Computed values

We ran DFT-r2SCAN on tetragonal MoNaO6Si2 [I4_1/acd, tetragonal] and found that its mass per unit volume is 3.41 g/cm^3, its decomposition energy ΔE_d (compound minus competing phases) is 58 meV atom⁻¹ and its crystal binding energy relative to isolated atoms is 5.86 eV atom⁻¹.
We ran DFT-HSE06 on Ca3Ti2O7 [I4/mmm] and found that its computed energy gap is 3.43 eV. Experiment gives Ca3Ti2O7 (Cmc21) a band gap of 3.94 eV (single crystal, 300 K, optical absorption).